{"compound": "LiLaO₂", "space_group": "R3̄m, rhombohedral", "method": "DFT (r2SCAN)", "volume [Å³ per atom]": 17.9}
{"compound": "Sn₂S₂SeTe", "space_group": "P3m1, trigonal", "system": "-1% uniaxial strain parallel to [11̄00]", "method": "HSE06+D3(BJ)", "volume [Å³ per atom]": 24.2}
{"compound": "silicon(IV) oxide", "space_group": "P2₁/c, monoclinic", "system": "-2.4% (001) biaxial strain", "measured": "unstrained SiO2 (P3221): volume 12.57 Å³/atom (diffraction)", "method": "PET-OMAD-S (machine-learned potential)", "volume [Å³ per atom]": 14.4}
{"compound": "In4AsP3", "space_group": "Pm-3m", "system": "-2% uniaxial strain along [110]", "method": "DFT (PBEsol)", "volume [Å³ per atom]": 20.8}
{"compound": "Mg₂Nb₂Se₇", "space_group": "C2/m, monoclinic", "method": "DFT (r2SCAN)", "volume [Å³ per atom]": 28.6}
{"compound": "YAgP", "space_group": "P-6m2", "method": "hybrid DFT (HSE06)", "volume [Å³ per atom]": 20.0}
{"compound": "CdZn₃O₄", "space_group": "Amm2, orthorhombic", "method": "DFT (PBEsol)", "volume [Å³ per atom]": 13.3}
{"compound": "In₃GaSe₂S₂", "space_group": "R3m, rhombohedral", "system": "+1% (0001) biaxial strain", "method": "PET-OMat-S+D3(BJ) (machine-learned potential)", "volume [Å³ per atom]": 26.8}